Computed values

At the GGA-PBEsol level, K6MnO4 (space group P63mc) (spins ferromagnetic) shows a maximum local spin moment of 3.575 μ_B.
At the r2SCAN meta-GGA level, TiPd₂Zn (space group P4/mmm) (remark: doubtful: the k-mesh, or the interpolation on it, may be too coarse) shows a mean density of states in a window of roughly ±0.2 eV centred on EF of 0.772 states/eV per atom and an average Fermi velocity of 3.153 10⁵ m/s.
According to GGA-PBE, hexagonal CdSe (+1.6% biaxial strain parallel to (112̄0)) has an energy relative to the unstrained structure of 3.151 meV/atom and an average in-plane normal stress (+ tensile, − compressive) of 1.065 GPa.
According to PBE+D3(BJ), HfCl3 (space group P63/mcm) (at 1.5 GPa) has an average volume per atom of 23.7 A^3/atom.
At the HSEsol level, InGaPAs (space group R3m) shows a calculated band gap Eg of 0.62 eV.
At the PBE+D3(BJ) level, BaZrTe₆ (space group Amm2) (+1.5% biaxial strain parallel to (001)) shows an average volume per atom of 30.8 A^3/atom.
According to HSE06 hybrid DFT, cubic SrTiO₃ (space group Pm3̄m) (uniaxial strain ε = -3% along [001]) has a calculated direct band gap of 3.614 eV. Measurements on unstrained SrTiO3 (Pm-3m) find a smallest direct gap of 3.85 eV (spectroscopic ellipsometry at room temperature).
According to DFT-LDA, In₂Ga₂SSe₃ (space group P3m1) has an enthalpy of formation of -0.51 eV per atom.
According to PET-OMat-S (machine-learned potential), InSb (space group Immm) has a G_VRH of 25.00 GPa, an E_VRH of 63.56 GPa and an energy relative to zinc blende of 110.3 meV/atom. Measurements on InSb (F-43m) find a shear modulus of 22.1 GPa (isotropic average of measured elastic constants). Measurements on InSb (zincblende, F-43m) find a Young's modulus of 61.9 GPa (isotropic polycrystal average).
At the r2SCAN meta-GGA level, WMoO₆ (space group Cmm2) (uniaxial strain ε = +1.5% along [001]) shows an a-axis length of 10.67 Å, a lattice parameter b of 10.69 Å, a unit-cell parameter c of 3.971 Å, a ρ of 5.510 g cm⁻³, an avg. NN distance rNN of 1.773 Å and a d_min(Mo–first shell) of 1.719 Å.
According to PET-OMat-S (machine-learned potential), TiZn2 (space group P63/mmc) has an average volume per atom of 15.2 A^3/atom. In experiments on TiZn2 (P63/mmc), the volume is 15.19 Å³/atom (diffraction).
At the GGA-PBEsol level, Mg₂CdO₃ (space group Immm) (-1.5% biaxial strain parallel to (001)) shows an electron effective mass of 0.27 m0.
At the DFT-LDA level, Sn₂SeTe (space group C2/m) (remark: doubtful: it includes the strain energy of another functional's geometry) shows an enthalpy of formation of -0.27 eV per atom.
According to GGA-PBE, Sr₂MgOsO₆ (space group Fm3̄m) (shear strain of +6.75% between the [110] and [001] directions) has a net magnetization of 0.19 μ_B/atom.
At the RPBE+SOC level, SrPt₂As₂ (space group P4/nmm) shows a calculated band gap Eg of 0.00 eV. As measured, it has a band gap of 0 eV (CaBe2Ge2 type, a metal, no gap).
At the GGA-PBEsol level, Sr2HfSnO6 (space group P4/mcc) shows a ρ of 7.071 g cm⁻³, an avg. NN distance rNN of 2.166 Å, an a-axis length of 5.687 Å and a unit-cell parameter c of 8.255 Å.